PBEsol run on Cd3SSeTe [P3m1], P substituting for Te (site 1 of 2), 16.7% P (remark: doubtful) finished: total spin magnetic moment of the cell = 0.260 Bohr magnetons, largest atomic spin magnetic moment = 0.035 Bohr magnetons
PW91 run on Si1 Ti1, (100)-oriented slab, thickness ≈ 7 Å, Hf substituted for the outermost Ti finished: DOS near E_F (about ±0.2 eV) = 0.573 states/eV per atom
PET-OMAD-S (machine-learned potential) run on C1 Ge1 Si1 Sn1 [No. 160], N(C), 1-in-7 replacement finished: substitution energy E_sub = -0.9 eV
MACE-MPA-0 (machine-learned potential) run on Ni2 S1 Te1 [No. 160], ultrathin sheet, number of layers: 1 (remark: doubtful: it includes the strain energy of another functional's geometry) finished: E_f = -0.1 eV atom⁻¹
r2SCAN run on N1 Ta1 [No. 164] finished: unit-cell edge length a = 2.907 angstrom, c-axis lattice parameter = 5.901 angstrom
LDA run on β-Si3N4, C(N) (site 2 of 2), 1-in-16 replacement finished: calculated widest band gap in the vicinity of the Fermi level = 2.987 eV, calculated occupied-unoccupied gap = 0.146 eV; vs expt.: undoped Si3N4 (Fd-3m): band gap 5.05 eV
LDA run on Sb8Se6Te3S3, sheet finished: mean nearest-neighbor separation = 2.664 angstrom, thickness between the outermost atoms = 10.88 angstrom, unit-cell edge length a = 3.978 angstrom, lattice parameter b = 11.16 angstrom, mean interatomic distance between tellurium and its 2 nearest neighbouring atoms = 2.907 angstrom, mean interatomic distance between sulfur and its 2 nearest neighbouring atoms = 2.620 angstrom
LDA run on Ge1 Si1 W1(010) slab [No. 59], d_slab = 16.0 Å finished: DOS near E_F (about ±0.2 eV) = 0.543 states/eV per atom
r²SCAN+D3(BJ) run on Bi2 Sb2 Se1 Te5 [No. 12], ultrathin sheet, 3-layer slab finished: conduction band minimum below the vacuum level = 4.5 eV
PBEsol run on Cu1 Se4 Zr2 [No. 141], neutral Cu(Se), supercell size: 28 atoms, reference: pure elements finished: defect formation energy = 3.9 eV
LDA run on C1 Si7 [No. 215] finished: calculated electronic band gap = 0.0 eV
r²SCAN+rVV10 run on MnBr2 [C2/m] finished: unit-cell edge length a = 6.639 angstrom, lattice parameter b = 3.833 angstrom, c-axis lattice parameter = 6.642 angstrom
PBEsol run on Fe5 Ti3 [No. 229] finished: E_f = -0.3 eV atom⁻¹
PBE0@PBE run on In4 S2 Se1 Te1 [No. 8], ultrathin sheet, number of layers: 1 (remark: doubtful) finished: conduction band minimum below the vacuum level = 3.9 eV
rev-vdW-DF2 run on B1 ScN(001) slab, d_slab = 9.0 Å finished: IP = 3.8 eV
PBE+D3(BJ) run on ZrSn2PtSe8 [P2/m] (remark: without LO-TO splitting) finished: highest-frequency Γ mode without LO–TO splitting = 232 cm⁻¹
PBEsol run on fcc Co(111) slab, d_slab = 4.0 Å (remark: doubtful) finished: DOS near E_F (about ±0.2 eV) = 2.836 states/eV per atom
PBEsol run on Cl4 Li2 Zn1 [No. 141], Se(Cl), 1-in-16 replacement finished: unit-cell edge length a = 7.251 angstrom, c-axis lattice parameter = 10.33 angstrom, mean dopant–neighbour distance over the 4 closest atoms = 2.595 angstrom, volumetric strain based on volume per atom = 1.301 %
HSE06 run on Al1 As2 Ga4 P2 Sb1 [No. 8] (remark: doubtful: it includes the strain energy of another functional's geometry) finished: mixing enthalpy with respect to Cm Ga4AlAs4Sb and Cm Ga4AlP4Sb = 2.045 meV per atom
PBEsol run on EuGe2-type CaSi2(11-20) slab, d_slab = 11.6 Å finished: mean nearest-neighbor separation = 2.597 angstrom, film thickness (nucleus to nucleus) = 10.11 angstrom, minimum distance between any two atoms = 2.349 angstrom
PBE run on Al1 Ru3 Sc2 [No. 164] finished: density = 7.480 g/cm³, mean nearest-neighbor separation = 2.658 angstrom, unit-cell edge length a = 4.459 angstrom, c-axis lattice parameter = 5.416 angstrom, mean interatomic distance between scandium and its 8 nearest neighbouring atoms = 2.729 angstrom, mean interatomic distance between aluminum and its 8 nearest neighbouring atoms = 2.712 angstrom
PET-OMat-S (machine-learned potential) run on PdSe2 [Pa-3], (001) surface, 9.4 Å film finished: surface energy σ = 0.2 J/m^2
r2SCAN run on Nb1 O8 Ru2 Ti1 [No. 65] finished: unit-cell edge length a = 6.585 angstrom, lattice parameter b = 6.598 angstrom, c-axis lattice parameter = 6.022 angstrom
r2SCAN run on F6 Sc1 Y1 [No. 225], Ti(Y), 1-in-4 replacement finished: calculated widest band gap in the vicinity of the Fermi level = 5.141 eV, calculated occupied-unoccupied gap = 0.742 eV
LDA run on FeB-type HfSi(001) slab [No. 62], d_slab = 12.9 Å finished: work function = 4.3 eV
PBE run on rock-salt TiN [Fm-3m], neutral C interstitial, 32-atom cell, Ti-rich (remark: doubtful: it includes the strain energy of another functional's geometry) finished: defect formation energy = 6.2 eV
PBEsol run on Al1 In1 Mg1 O4(11-20) slab [No. 160], d_slab = 4.9 Å finished: mean nearest-neighbor separation = 1.901 angstrom, film thickness (nucleus to nucleus) = 3.494 angstrom, minimum distance between any two atoms = 1.781 angstrom
RPBE run on Co1 Ni1 Pd2(110) slab [No. 25], d_slab = 10.6 Å finished: DOS near E_F (about ±0.2 eV) = 1.197 states/eV per atom, spin polarisation in the vicinity of the Fermi level = -71.00 %, largest atomic spin magnetic moment = 2.018 Bohr magnetons
PBE run on BaCP2 [R-3m], (10-10) surface, 7.5 Å film finished: IP = 4.2 eV
PBE run on β-Cu2P2O7 [C2/m], (110) surface, 5.2 Å film finished: IP = 7.0 eV
PET-OMAD-S+D3(BJ) (machine-learned potential) run on S1 Se1 W1 [No. 187], Nb(W) (next to 6 S), 1-in-8 replacement finished: substitution energy E_sub = -1.1 eV
LDA run on Pb1 S1 Sn1 Te1(100) slab [No. 59], d_slab = 8.7 Å finished: calculated electronic band gap = 0.5 eV